First-principles data

We ran WC on CoCu₂ [I4/mmm] (+2% biaxial strain in (110), no Poisson relaxation) and found that its net moment is 0.54 μB/atom. When L10 MnPd is calculated with PBE (remark: not the ground state), the energy of formation is -0.19 eV/atom. When Ga₃AlN₄ [P3m1] (+1% (101̄0) biaxial strain) is calculated with PBEsol, the calculated smallest direct gap is 2.110 eV. In experiments on Ga3AlN4 (alloy, P63mc), the band gap is 3.95 eV (film, 106 nm, 300 K, spectroscopic ellipsometry). We ran r2SCAN on L21 Ni₂MnSn and found that its net moment is 1.11 μB/atom. In the lab, it shows a saturation moment per atom of 1.05 μB (L21, spontaneous magnetisation at 4.2 or 5 K).